compound	space group	system	experiment	theory	remark	result
Au3Sn2Bi2	Cm	at 9 GPa	-	DFT (PBEsol)	-	volume 22.1 Å³ per atom
WGeSi	Pm	+2% biaxial strain parallel to (001)	-	r2SCAN meta-GGA	-	density of states within about 0.4 eV of the Fermi level 0.177 states/eV per atom
Nb₂O₅ (niobium pentoxide)	Cm	-	-	r2SCAN+rVV10	-	hole mass (harmonic mean over directions) 2.001 m_e
low quartz (silica)	-	+2% biaxial strain parallel to (0001)	unstrained SiO2 (P3221): volume 13.03 Å³/atom (diffraction)	PBEsol+D3(BJ)	-	volume 12.8 Å³ per atom
AgNa₂SbBr₆	Fm3̄m	-	-	DFT (PBEsol)	-	lowest optical phonon at the zone centre (negative if imaginary) -59.40 cm⁻¹
ZnBi2Te4	-	sheet, on the lattice of MnBi2Te4	-	HSE06 hybrid DFT	-	calculated band gap 1.03 eV
WMoTe4	-	sheet, +1% uniaxial strain along a shortest lattice vector	-	DFT (PBE)	-	work function 4.46 eV
Zn₂CdMgTe₄	Cm	-	-	r2SCAN meta-GGA	-	lattice constant a 14.77 Å; lattice constant b 4.443 Å; lattice constant c 7.767 Å; density 5.142 g/cm³; mean distance to the nearest neighbour 2.693 Å; β of the conventional cell 99.76 °
WSSe	P-6m2	at 1 GPa	-	PET-OMat-S+D3(BJ) (machine-learned potential)	-	volume 18.4 Å³ per atom
In₅SbAs₄	I4̄m2	-	-	PET-OMat-S (machine-learned potential)	-	shear modulus (Hill average) 23.50 GPa; Young's modulus (Hill average) 60.17 GPa; elastic constant C11 80.84 GPa; elastic constant C12 20.48 GPa; elastic constant C13 35.59 GPa; elastic constant C33 65.60 GPa
β-brass (ZnCu)	-	-	shear modulus 36.9 GPa (298 K, Hill average of single-crystal elastic constants, ultrasonic), C11 129 GPa (298 K, adiabatic), C12 110 GPa (B2, single crystal, 298 K), C44 82.4 GPa (experiment), Poisson's ratio 0.356 (298 K, adiabatic, Hill average of single-crystal elastic constants, ultrasonic); ZnCu (bcc): Young's modulus 98.067 GPa (polycrystal)	PET-OMat-S (machine-learned potential)	-	shear modulus (Hill average) 33.03 GPa; Young's modulus (Hill average) 90.41 GPa; elastic constant C11 122.7 GPa; elastic constant C12 110.7 GPa; elastic constant C44 83.52 GPa; Poisson's ratio (Hill average) 0.369
AlGaNP	Cm	(010) in-plane biaxial strain of -3%, no out-of-plane cell relaxation	-	DFT (PBE)	-	mean electron effective mass 0.19 electron masses
AuPtCs₂O₆	Fm3̄m	external pressure of 20 GPa	-	DFT (PBEsol)	-	calculated band gap 0.00 eV
ZnMgO₂	P4̄m2	external pressure of 12 GPa	ZnMgO2 (alloy, P63mc): band gap 4.5 eV (film)	PBE+D3(BJ)	-	calculated smallest direct gap 2.237 eV
Hg₂SSe	P4̄m2	-	-	DFT (PBEsol)	-	lowest optical phonon at the zone centre (negative if imaginary) 18.93 cm⁻¹
NbPbO₃	Pm3̄m	-	-	MACE-MPA-0 (machine-learned potential)	-	volume 14.0 Å³ per atom
2H-silicon carbide	-	hexagonal wurtzite as starting point	SiC (phase not stated): formation enthalpy -65.3 kJ/mol (298 K, marked uncertain)	DFT (PBE)	-	formation energy -0.27 eV per atom
PdFeB₂	I4̄m2	-	-	DFT (PBEsol)	-	net magnetic moment 0.19 μB per atom
NiSi	Pmmn	-	NiSi (Pnma): volume 12.10 Å³/atom (diffraction)	PET-OMat-S (machine-learned potential)	-	volume 11.6 Å³ per atom
TiYSc2O6	R32	at 15 GPa	-	DFT (PBE)	-	net magnetic moment 0.10 μB per atom
Si₇C	C2/m	-	-	DFT (PBEsol)	-	density of states within about 0.4 eV of the Fermi level 0.103 states/eV per atom
Al₂Ru	I4/mmm	external pressure of 20 GPa	-	DFT-LDA	-	volume 12.3 Å³ per atom
WSiO₄	Pnc2	-	-	r2SCAN meta-GGA	-	formation energy -2.22 eV per atom
FeRu	Cmmm	-	-	optB88-vdW	-	net magnetic moment 1.62 μB per atom
Fe₂ScLaO₆	R32	-	-	PET-OMat-S (machine-learned potential)	without LO-TO splitting	highest zone-center phonon frequency 664 cm⁻¹
ZnNi₂Ti	Fm3̄m	-	-	rev-vdW-DF2	-	volume 12.4 Å³ per atom
Nb3Ru6Co2Ni	Pmm2	-	-	PET-OMat-S (machine-learned potential)	-	lowest optical phonon at the zone centre (negative if imaginary) 96.62 cm⁻¹
rock-salt germanium selenide	-	external pressure of 3 GPa	GeSe (Pnma) at ambient pressure: volume 22.91 Å³/atom (diffraction)	MACE-MPA-0 (machine-learned potential)	-	volume 21.7 Å³ per atom
Zn₃MgO₄	Cm	+1.2% biaxial strain parallel to (100)	-	DFT (PBEsol)	-	lattice constant a 11.70 Å; lattice constant b 3.289 Å; lattice constant c 5.668 Å; density 4.950 g/cm³; mean distance to the nearest neighbour 1.975 Å; shortest distance from Zn to its first shell of neighbours 1.968 Å
Al₈P₃As₅	P2	-	-	MACE-MPA-0+D3(BJ) (machine-learned potential)	-	volume 21.7 Å³ per atom
Cr2PAs	Pmn21	-	-	TPSS	-	density of states within about 0.2 eV of the Fermi level 0.870 states/eV per atom; spin polarisation near the Fermi level 36.14 %; largest spin moment on one atom 0.979 μB
TaVCSi	R3m	-	-	AM05	-	volume 12.6 Å³ per atom